Calculated properties

tetragonal CaMg$_{2}$Ag$_{4}$ (space group I4/mmm) | SevenNet-0 (machine-learned potential) | formation energy from the elements: -0.3 eV/atom
trigonal Ti$_{4}$TaCrSi$_{4}$ (space group P3m1) | DFT-PBEsol | net spin moment: 0.1 μB/atom
tetragonal Ce$_{2}$MoO$_{6}$ (space group I-42m) | DFT-PBEsol | calculated density: 5.756 g cm⁻³ | mean NN distance: 2.030 Å | unit cell dimension a: 4.137 Å | c-axis length: 15.92 Å | average distance from the Ce site to its 6 nearest neighbors: 2.341 Å
rhombohedral FePt (space group R-3m) | SCAN | mean atomic volume: 14 Å³/atom [measured: FePt (P4/mmm): volume = 13.70 Å³/atom (diffraction)]
C6H8O4 (space group P-1) | r2SCAN+D3(BJ) | hole eff. mass (directional harmonic avg.): 3.742 m0
rhombohedral InSb (space group R3m), cell parameters taken from BiSb | vdW-DF-C09 | v$_{t}$ (polycrystal): 1.367 km/s | Debye temperature from elastic constants: 141.1 K [measured: unstrained InSb (F-43m): transverse speed of sound = 1.91 km/s (293 K), Debye temperature = 203 K (referred to 0 K)]
Ge6SSe2Te3 (space group C2/m) | PET-MAD-S 1.6 (machine-learned potential) | formation energy from the elements: -0.1 eV/atom
monoclinic SrLaO$_{4}$ (space group C2/m), ordered, space group C2/m, 54% unlike pairs | DFT (LDA) (remark: doubtful: it includes the strain energy of another functional's geometry) | formation energy from the elements: -2.7 eV/atom
triclinic C$_{13}$H$_{12}$N$_{2}$O$_{2}$ (space group P-1), (001) in-plane biaxial strain of +0.8% | RS-DDH | calculated minimum direct band gap: 5.456 eV
monoclinic GeSi$_{7}$ (space group Cm), (010) in-plane biaxial strain of -1.6% | GFN1-xTB (tight binding) | E$_{strain}$: 6.052 meV/atom | mean in-plane stress σ$_{∥}$ (positive = tensile): -2.747 GPa
Ga6PAs5 (space group C2) | GFN1-xTB (tight binding) | lowest optical phonon frequency at Γ (imaginary shown as negative): 63.49 cm⁻¹
tetragonal CdHgSi$_{2}$P$_{4}$ (space group I-4) | DFT-PBEsol | calculated density: 4.903 g cm⁻³ | mean NN distance: 2.325 Å | unit cell dimension a: 5.626 Å | c-axis length: 10.55 Å | average distance from the Cd site to its 4 nearest neighbors: 2.531 Å
tetragonal Ag$_{4}$Cu$_{3}$Al (space group I4/mmm) | vdW-DF3-opt2 | mean density of states in a window of roughly ±0.2 eV centred on E$_{F}$: 0.298 states/eV per atom
AlN, strained +3.38% in shear between [11-20] and [1-100] | hybrid DFT (HSE06) | mean NN distance: 1.880 Å | shortest N nearest-neighbour distance: 1.880 Å | distance from N to its farthest first-shell neighbor: 1.898 Å
monoclinic Ti$_{6}$C$_{5}$S (space group C2/m), pressure: 9 GPa | hybrid DFT (HSE06) | calculated VBM–CBM gap: 0.0 eV
BaSnV2O8 (space group P-3m1), on the lattice of BaTiV2O8 | hybrid DFT (HSE06) | calculated minimum direct band gap: 5.044 eV
cubic LiIrNiGa (space group F-43m) | HSEsol | mean density of states in a window of roughly ±0.2 eV centred on E$_{F}$: 0.235 states/eV per atom | ⟨v$_{F}$⟩: 9.595 10⁵ m/s
orthorhombic Zr$_{3}$GeP (space group Cmcm) | hybrid DFT (HSE06) | B$_{0}$: 129 GPa
cubic W$_{4}$Ta$_{3}$Mo$_{9}$ (space group Pm-3m), (110) in-plane biaxial strain of +1.6% | DFT-PBEsol | mean atomic volume: 16 Å³/atom
tetragonal Ta$_{2}$FeSi$_{2}$ (space group P4/mbm), pressure: 6 GPa | DFT-PBEsol | mean atomic volume: 14 Å³/atom
monoclinic Zr$_{2}$FeSi$_{2}$ (space group C2/m) | vdW-DF3-opt1 | mean density of states in a window of roughly ±0.2 eV centred on E$_{F}$: 0.556 states/eV per atom
monoclinic Ag$_{4}$Cd$_{2}$SiGeSe$_{4}$Te$_{4}$ (space group C2) | hybrid DFT (HSE06) | calculated VBM–CBM gap: 1.2 eV
B2 MgY (space group Pm-3m) | DFT-PBEsol | mean density of states in a window of roughly ±0.2 eV centred on E$_{F}$: 1.266 states/eV per atom | ⟨v$_{F}$⟩: 2.827 10⁵ m/s | Hill-averaged shear modulus G$_{H}$: 20.88 GPa | Hill Young's modulus E$_{H}$: 53.96 GPa | elastic tensor component C$_{11}$: 53.40 GPa | elastic tensor component C$_{12}$: 38.20 GPa [measured: shear modulus = 26.8 GPa (Voigt average from measured stiffnesses), C11 = 53.3 GPa, C12 = 36.4 GPa]
orthorhombic Ni$_{2}$CuAl$_{5}$ (space group Imm2) | EAM (force field) | mean atomic volume: 15 Å³/atom